Computed values

PET-MAD-S 1.6 (machine-learned potential) predicts that SrCu2GeSb2 [P-3m1] (on the lattice of SrCu2SnSb2) has a second-order elastic constant C44 of 14.29 GPa, a VRH Poisson's ratio of 0.321, a v_L (polycrystal) of 3.168 km/s, a transverse sound velocity v_t of the polycrystalline aggregate of 1.626 km/s and a Debye temperature from elastic constants of 186.3 K.

PET-OMAD-S (machine-learned potential) gives In4P3Bi [I-42m] a second-order elastic constant C44 of 33.21 GPa, a VRH Poisson's ratio of 0.296, a v_L (polycrystal) of 3.913 km/s, a transverse sound velocity v_t of the polycrystalline aggregate of 2.107 km/s and a Debye temperature from elastic constants of 230.6 K.

PET-OMAD-S (machine-learned potential) predicts that tetragonal VCu3S4 [I-42m, tetragonal] has a second-order elastic constant C44 of 22.36 GPa, a VRH Poisson's ratio of 0.404, a v_L (polycrystal) of 5.181 km/s, a transverse sound velocity v_t of the polycrystalline aggregate of 2.079 km/s and a Debye temperature from elastic constants of 271.6 K.

SevenNet-l3i5 (machine-learned potential) gives VCrPt6 [P4/mmm] a second-order elastic constant C44 of 99.98 GPa, a VRH Poisson's ratio of 0.337, a v_L (polycrystal) of 4.313 km/s, a transverse sound velocity v_t of the polycrystalline aggregate of 2.139 km/s and a Debye temperature from elastic constants of 289.1 K.

PET-OMat-S (machine-learned potential) gives tetragonal NiCoFe2Cu [P4mm, tetragonal] a second-order elastic constant C44 of 92.33 GPa, a VRH Poisson's ratio of 0.338, a v_L (polycrystal) of 5.066 km/s, a transverse sound velocity v_t of the polycrystalline aggregate of 2.505 km/s and a Debye temperature from elastic constants of 372.4 K.

MACE-MPA-0 (machine-learned potential) gives monoclinic GaTiAg2O4 [C2/m, monoclinic] a second-order elastic constant C44 of 26.98 GPa, a highest Gamma-point phonon wavenumber of the calculated cell of 611.1 cm-1, a VRH Poisson's ratio of 0.332, a v_L (polycrystal) of 5.383 km/s, a transverse sound velocity v_t of the polycrystalline aggregate of 2.697 km/s and a Debye temperature from elastic constants of 386.9 K.

MACE-MPA-0 (machine-learned potential) gives tetragonal Ni3Ru2CoSi6 [P4mm, tetragonal] a second-order elastic constant C44 of 102.3 GPa and a VRH Poisson's ratio of 0.324.

SevenNet-l3i5 (machine-learned potential) predicts that Sc2LiGa2 [P4/mbm] (remark: doubtful: it relaxed to a cell whose proportions differ from the given one's by over 8%) has a second-order elastic constant C44 of 36.84 GPa, a VRH Poisson's ratio of 0.346, a v_L (polycrystal) of 4.809 km/s, a transverse sound velocity v_t of the polycrystalline aggregate of 2.333 km/s and a Debye temperature from elastic constants of 289.2 K.

PBEsol predicts that tetragonal InCuGeS4 [I-4, tetragonal] (remark: doubtful) has a second-order elastic constant C44 of 33.20 GPa.

SevenNet-0 (machine-learned potential) predicts that tetragonal ZnNiZrSi2 [I-4m2, tetragonal] has a second-order elastic constant C44 of 53.10 GPa, a VRH Poisson's ratio of 0.378, a v_L (polycrystal) of 6.040 km/s, a transverse sound velocity v_t of the polycrystalline aggregate of 2.672 km/s and a Debye temperature from elastic constants of 366.3 K.

SevenNet-l3i5 (machine-learned potential) gives tetragonal SnCd2GeAs4 [I-42m, tetragonal] a second-order elastic constant C44 of 21.98 GPa, a VRH Poisson's ratio of 0.342, a v_L (polycrystal) of 3.706 km/s, a transverse sound velocity v_t of the polycrystalline aggregate of 1.814 km/s and a Debye temperature from elastic constants of 199.7 K.

SevenNet-0 (machine-learned potential) gives rhombohedral Al4CuRu2 [R-3m, rhombohedral] a second-order elastic constant C44 of 35.95 GPa, a VRH Poisson's ratio of 0.375, a v_L (polycrystal) of 5.717 km/s, a transverse sound velocity v_t of the polycrystalline aggregate of 2.556 km/s and a Debye temperature from elastic constants of 356.1 K.

SevenNet-l3i5 (machine-learned potential) gives trigonal PdCo2Nb3Si3 [P3m1, trigonal] a second-order elastic constant C44 of 47.65 GPa, a VRH Poisson's ratio of 0.401, a v_L (polycrystal) of 5.422 km/s, a transverse sound velocity v_t of the polycrystalline aggregate of 2.203 km/s and a Debye temperature from elastic constants of 294.7 K.

SevenNet-0 (machine-learned potential) predicts that trigonal AgRuF6 [P-31c, trigonal] has a second-order elastic constant C44 of 10.40 GPa, a VRH Poisson's ratio of 0.242, a v_L (polycrystal) of 2.088 km/s, a transverse sound velocity v_t of the polycrystalline aggregate of 1.217 km/s and a Debye temperature from elastic constants of 160.6 K.

PET-OMat-S (machine-learned potential) gives SiC [P3m1] a second-order elastic constant C44 of 128.0 GPa, a VRH Poisson's ratio of 0.153, a v_L (polycrystal) of 11.69 km/s, a transverse sound velocity v_t of the polycrystalline aggregate of 7.481 km/s and a Debye temperature from elastic constants of 1106 K. In experiments on SiC (P63mc), the transverse speed of sound is 7.62 km/s (ceramic, pressureless sintered Regular Hexoloy, residual porosity, density 3.152 g/cm3, ultrasonic). In experiments on SiC (phase not stated), the longitudinal speed of sound is 12200 m/s (ceramic, density 3.1 g/cm3, acoustic microscopy pulse echo) and the Debye temperature is 1200 K (298 K). In experiments on SiC (α, P63mc), the Poisson's ratio is 0.19 (ceramic).

PET-OMat-S (machine-learned potential) gives tetragonal Al2NiRu [P4/mmm, tetragonal] a second-order elastic constant C44 of 127.6 GPa, a VRH Poisson's ratio of 0.248, a v_L (polycrystal) of 6.852 km/s, a transverse sound velocity v_t of the polycrystalline aggregate of 3.967 km/s and a Debye temperature from elastic constants of 560.7 K.

SevenNet-0 (machine-learned potential) predicts that rhombohedral SnIn2BaO6 [R-3, rhombohedral] (with the lattice vectors of SrIn2SnO6) has a second-order elastic constant C44 of 31.28 GPa, a VRH Poisson's ratio of 0.345, a v_L (polycrystal) of 5.397 km/s, a transverse sound velocity v_t of the polycrystalline aggregate of 2.625 km/s and a Debye temperature from elastic constants of 348.2 K.

r²SCAN predicts that GeSe2 [P3121] (remark: doubtful: the cell is unstable against strain in DFT) has a second-order elastic constant C44 of 16.78 GPa, a VRH Poisson's ratio of 0.295, a v_L (polycrystal) of 2.998 km/s, a transverse sound velocity v_t of the polycrystalline aggregate of 1.617 km/s and a Debye temperature from elastic constants of 178.3 K.

PET-OMat-S (machine-learned potential) predicts that tetragonal Ba2Fe2O5 (dibarium ferrite) [P4/mmm, tetragonal] (remark: not the ground state) has a second-order elastic constant C44 of 57.60 GPa, a VRH Poisson's ratio of 0.297, a v_L (polycrystal) of 5.606 km/s, a transverse sound velocity v_t of the polycrystalline aggregate of 3.013 km/s and a Debye temperature from elastic constants of 406.5 K.

PBEsol gives rhombohedral AlLaH6 [R-3m, rhombohedral] a second-order elastic constant C44 of 9.06 GPa and a VRH Poisson's ratio of 0.319.

PET-OMat-S (machine-learned potential) gives Ru2CoPtNi2 [P4mm] a second-order elastic constant C44 of 147.9 GPa, a VRH Poisson's ratio of 0.282, a v_L (polycrystal) of 5.404 km/s, a transverse sound velocity v_t of the polycrystalline aggregate of 2.975 km/s and a Debye temperature from elastic constants of 424.4 K.

SevenNet-l3i5 (machine-learned potential) gives tetragonal HgAg3Ti4Zr4 [I4mm, tetragonal] a second-order elastic constant C44 of 38.46 GPa, a VRH Poisson's ratio of 0.367, a v_L (polycrystal) of 4.333 km/s, a transverse sound velocity v_t of the polycrystalline aggregate of 1.986 km/s and a Debye temperature from elastic constants of 246.7 K.

vdW-DF-cx predicts that Pd [Fm-3m] has a second-order elastic constant C44 of 74.94 GPa, a VRH Poisson's ratio of 0.382, a v_L (polycrystal) of 4.729 km/s, a transverse sound velocity v_t of the polycrystalline aggregate of 2.070 km/s and a Debye temperature from elastic constants of 284.5 K. In the lab, Pd (Fm-3m) shows a C44 of 71.1 GPa (single crystal), a Poisson's ratio of 0.375, a longitudinal speed of sound of 4540 m/s (fcc, 293 K), a transverse speed of sound of 1932 m/s (polycrystal, 293 K) and a Debye temperature of 275 K (fcc, calorimetric, approximate).

HSE06 gives cubic Pt3Co [Pm-3m, cubic] a second-order elastic constant C44 of 117.9 GPa, a largest local spin magnetic moment μ_spin of 2.502 Bohr magnetons, a VRH Poisson's ratio of 0.336, a v_L (polycrystal) of 4.255 km/s, a transverse sound velocity v_t of the polycrystalline aggregate of 2.114 km/s and a Debye temperature from elastic constants of 288.8 K. Experimentally, it has a C44 of 102 GPa (L12 ordered (Cu3Au type), single crystal, 300 K, inelastic neutron scattering) and an ordered moment of 1.64 μB (L1_2 ordered, for Co, bulk, chemically ordered, polarized neutron scattering).